Computed values

At the HSE06+D3 level, HgIn2Te4 (I-42m) shows a computed E_g^dir of 1.27 eV. Experiment gives it a band gap of 0.9 eV (defect stannite, single crystal, 300 K, direct, E perpendicular to c, electroreflectance).
At the r2SCAN+D4 level, SnF4 (I4/mmm) shows a computed E_g^dir of 4.43 eV.
At the DFT-HSE06 level, copper metaborate CuB2O4 shows a computed E_g^dir of 3.79 eV. When it is measured, the optical gap is 4.0 eV (roughly, the edge of charge-transfer absorption, at an unstated temperature).
According to AM05, Ba2HgS5 (Pnma) has a computed E_g^dir of 1.70 eV.
According to mTASK, Tl4CdI6 (P4/mnc) (using the r2SCAN-rVV10 relaxed structure) has a computed E_g^dir of 3.56 eV. In experiments on it, the band gap is 2.8 eV (direct).
At the r2SCAN0 level, hexagonal Ce2O3 shows a computed E_g^dir of 4.11 eV. Measurements on Ce2O3 (P-3m1) find a band gap of 2.4 eV.
According to vdW-DF3-opt2, CaGeO3 perovskite (Pnma) has a computed E_g^dir of 2.37 eV.
At the r2SCAN0 level, KF (Fm-3m) (geometry optimized with r2SCAN) shows a computed E_g^dir of 9.42 eV. In experiments on it, the band gap is 10.8 eV.
According to HSE06 with spin-orbit coupling, Ba6BiB3S12 (P2_1/c) (using the r2SCAN-rVV10 relaxed structure) has a computed E_g^dir of 3.09 eV.
According to r2SCANh, AsI3 (R-3) (using the r2SCAN-rVV10 relaxed structure) has a computed E_g^dir of 2.90 eV.
According to CAM-B3LYP, marcasite-type OsSb2 (geometry optimized with r2SCAN) has a computed E_g^dir of 3.88 eV.
At the HSEsol level, BaCoF4 (Cmc21) shows a computed E_g^dir of 4.88 eV.